* triclinic SrFe₂P₄O₁₄ in P-1, #2, (001) biaxial strain, ε = +1.5%: MACE-MPA-0 (machine-learned potential) (remark: not the ground state) V/N 13 Å³/atom; vs measured: unstrained SrFe2P4O14 (P-1): volume = 12.15 Å³/atom (298 K, diffraction)
* ScBiAl2O6 in R3, +0.8% uniaxial strain along [0001]: DFT (PBE) V/N 11 Å³/atom
* CrO3 in Ama2, -1.5% uniaxial strain along [001]: PBE+D3(BJ) V/N 14 Å³/atom; vs measured: unstrained CrO3 (Ama2): volume = 14.71 Å³/atom (diffraction)
* orthorhombic TaNb₂CN₂ in Immm, #71: MACE-MPA-0 (machine-learned potential) V/N 11 Å³/atom
* orthorhombic NaGaOSe in Pmm2, #25, external pressure of 2 GPa: PBE+D3(BJ) V/N 19 Å³/atom
* trigonal ordered Mg₀.₅Cd₀.₅Te in P3m1, #156: SevenNet-0 (machine-learned potential) V/N 35 Å³/atom
* cubic InB₃As₄ in P-43m, #215: GFN1-xTB (tight binding) V/N 16 Å³/atom
* wurtzite gallium(III) phosphide, (11-20) biaxial strain, ε = +3%: PET-MAD-S 1.6 (machine-learned potential) V/N 21 Å³/atom; vs measured: unstrained GaP (F-43m): volume = 20.24 Å³/atom (diffraction)
* monoclinic Mg₂Cd₃Co₃O₈ in Pm, #6: SevenNet-l3i5 (machine-learned potential) (remark: not the ground state) V/N 14 Å³/atom
* monoclinic In₂AlAs₃ in Cc, #9, (010) biaxial strain, ε = -2%: DFT (PBEsol) V/N 26 Å³/atom
* monoclinic HfO2 in P21/c, -1.5% biaxial strain in the (001) plane: r2SCAN meta-GGA V/N 11 Å³/atom; vs measured: unstrained HfO2 (P21/c): volume = 11.53 Å³/atom (diffraction)
* Fe3Co6InAl2 in Immm, -3.6% biaxial strain in the (001) plane: MACE-MPA-0 (machine-learned potential) V/N 12 Å³/atom
* cubic neodymium monosulfide in Fm-3m, #225, +1.2% uniaxial deformation along [001]: PBEsol+U V/N 23 Å³/atom; vs measured: unstrained NdS (Fm-3m): volume = 23.16 Å³/atom (diffraction)
* orthorhombic nickel germanide, -2.25% uniaxial deformation along [100]: PET-OMat-S (machine-learned potential) V/N 14 Å³/atom; vs measured: unstrained NiGe (Pnma): volume = 13.40 Å³/atom (diffraction)
* Fe3NiB4 in Pmn21, +0.75% biaxial strain in the (100) plane: DFT (PBEsol) V/N 8 Å³/atom
* tetragonal RuCuAl₂ in P4mm, #99: DFT (PBE) V/N 14 Å³/atom